{"compound": "GeCSi6", "space_group": "Cmm2", "method": "LAK", "calculated band gap [eV]": 0.23}
{"compound": "Ta2Co7", "space_group": "C2/m, no. 12", "system": "constrained to the Hf2Co7 lattice", "method": "HSE06", "remark": "doubtful: it relaxed to a cell whose proportions differ from the given one's by over 8%", "calculated band gap [eV]": 0.00}
{"compound": "TlAg2BiCl6", "space_group": "R-3, no. 148", "method": "MS-PBEl", "calculated band gap [eV]": 3.17}
{"compound": "LiTaO3 (lithium metatantalate)", "space_group": "R-3c, no. 167", "method": "r2SCANh", "calculated band gap [eV]": 4.59, "experiment": "LiTaO3 (R3c): band gap 4.7 eV"}
{"compound": "C28H30O2S2", "space_group": "P-1, no. 2", "system": "at 1 GPa", "method": "HSE06+D3(BJ)", "calculated band gap [eV]": 1.32}
{"compound": "In6NSb2PAs2", "space_group": "Cm, no. 8", "method": "HSE06", "calculated band gap [eV]": 0.00}
{"compound": "CoNi5", "space_group": "P-62m, no. 189", "method": "PBEsol", "calculated band gap [eV]": 0.00}
{"compound": "GaS (gallium monosulfide)", "space_group": "I4/mmm, no. 139", "method": "HSE06", "calculated band gap [eV]": 0.70, "experiment": "GaS (P63/mmc): band gap 2.5 eV"}
{"compound": "Bi2S2Te", "space_group": "R3m", "method": "optB88-vdW", "calculated band gap [eV]": 0.50}
{"compound": "TaPd6Zn", "space_group": "P4/mmm, no. 123", "system": "at 12 GPa", "method": "MS-B86bl", "calculated band gap [eV]": 0.00}
{"compound": "21H-SiC", "space_group": "P3m1", "system": "+2% biaxial strain in the (0001) plane", "method": "r2SCAN+D3(BJ)", "calculated band gap [eV]": 1.87, "experiment": "unstrained SiC (6H): band gap 3.02 eV (below 5 K)"}
{"compound": "Rh2CoPtAl4", "space_group": "R-3m, no. 166", "system": "-2% equibiaxial strain in (0001)", "method": "r2SCAN", "calculated band gap [eV]": 0.00}
{"compound": "1T-palladium diselenide", "system": "+2.4% shear deformation between [0001] and [1-100]", "method": "PBEsol", "calculated band gap [eV]": 0.00, "experiment": "unstrained PdSe2 (layered pentagonal, Pbca): band gap 0.49 eV (300 K, photoconductor spectral response)"}
{"compound": "CuBiW2O8", "space_group": "P1", "system": "at 10 GPa", "method": "sX-LDA", "calculated band gap [eV]": 1.36, "experiment": "CuBiW2O8 (P1) at ambient pressure: band gap 1.8 eV (powder, UV-visible absorption)"}
{"compound": "Cd3Mg3SSe5", "space_group": "Cm, no. 8", "method": "HSE06", "calculated band gap [eV]": 2.52}
{"compound": "In2Te3 (indium sesquitelluride)", "space_group": "Imm2, no. 44", "method": "r2SCAN+D3(BJ)", "calculated band gap [eV]": 0.59, "experiment": "In2Te3 (F-43m): band gap 1.2 eV"}
{"compound": "FeNi7", "space_group": "P-6m2, no. 187", "method": "r2SCAN", "calculated band gap [eV]": 0.00}
{"compound": "Hf2Ni2Au", "space_group": "P4/mbm, no. 127", "system": "(100) plane strained biaxially by -3%, remaining dimensions unchanged", "method": "HSE06", "calculated band gap [eV]": 0.00}
{"compound": "C10H7F2N3O", "space_group": "P-1", "system": "at 1.5 GPa", "method": "r2SCAN+D3(BJ)", "calculated band gap [eV]": 3.26}
{"compound": "CO2", "space_group": "P42/mnm", "system": "at 4 GPa", "method": "rev-vdW-DF2", "calculated band gap [eV]": 6.45}
{"compound": "CsPtF6", "space_group": "R-3m, no. 166", "system": "uniaxially strained by -3% along [1-100]", "method": "WC", "calculated band gap [eV]": 0.00}
{"compound": "Fe3IrSi4", "space_group": "R3, no. 146", "method": "LAK", "calculated band gap [eV]": 0.00}
{"compound": "HfNbSe4", "space_group": "P-3m1, no. 164", "method": "HSE03", "calculated band gap [eV]": 0.00}
{"compound": "ScAs (scandium monoarsenide)", "space_group": "P6_3/mmc, no. 194", "system": "constrained to the ScSb lattice", "method": "WC", "calculated band gap [eV]": 0.00, "experiment": "unstrained ScAs (Fm-3m): band gap 0 eV (metallic, no gap)"}